DFT results

formula, symmetry, system, method, result, experiment
ordered Si1.5Ge0.5C, "Imm2, No. 44", "ε = +1.6% along [100], all other strain components zero", LAK, calculated Eg 0.00 eV, -
GeSc2Se2Te2, "R3m, No. 160", ε_biax = +1% in the (0001) plane, DFT (r2SCAN), DOS near EF (about ±0.2 eV) 0.205 states/eV per atom, -
Mg-Pb compound MgPb, "R-3m, No. 166", -, DFT-PBE, atomic volume 26.8 Å^3/atom, -
Cd6S3Se2Te, Cm, +0.8% uniaxial strain along [010], DFT-PBE, calculated direct band gap 0.474 eV, -
indium monotelluride (InTe), "P63/mmc, No. 194", under an applied pressure of 2 GPa, PBE+D4, atomic volume 33.5 Å^3/atom, InTe (Fm-3m) at ambient pressure: volume = 29.22 Å³/atom (diffraction)
BaCaHf2O6, P4/mmm, -, HSE06@PBE, calculated Eg 5.46 eV, -
CdBe3SSe3, R3m, -, HSE06@PBE, calculated Eg 3.46 eV, -
Ni-Sn compound Ni3Sn4, "C2/m, No. 12", under uniaxial strain of -0.5% in the [010] direction, DFT (LDA), DOS near EF (about ±0.2 eV) 0.448 states/eV per atom, -
Al4Te3 (aluminum telluride), "R-3m, No. 166", -, PET-OMat-S (machine-learned potential), Voigt–Reuss–Hill shear modulus 25.39 GPa; Hill-averaged Young's modulus 63.97 GPa; c11 73.75 GPa; c12 21.92 GPa; c13 34.04 GPa; c33 73.41 GPa, -
AsIn3P2, "Pmm2, No. 25", ε_biax = +2% in the (001) plane, PBE0, calculated direct band gap 1.428 eV, -
ordered Cd0.5Zn0.5S0.5Se0.5, "P3m1, No. 156", -, Stillinger-Weber (force field), incompressibility 65 GPa, -
TaNb2N3, Pmn21, -1.6% biaxial strain in the (001) plane, PET-OMAD-S (machine-learned potential), atomic volume 10.4 Å^3/atom, -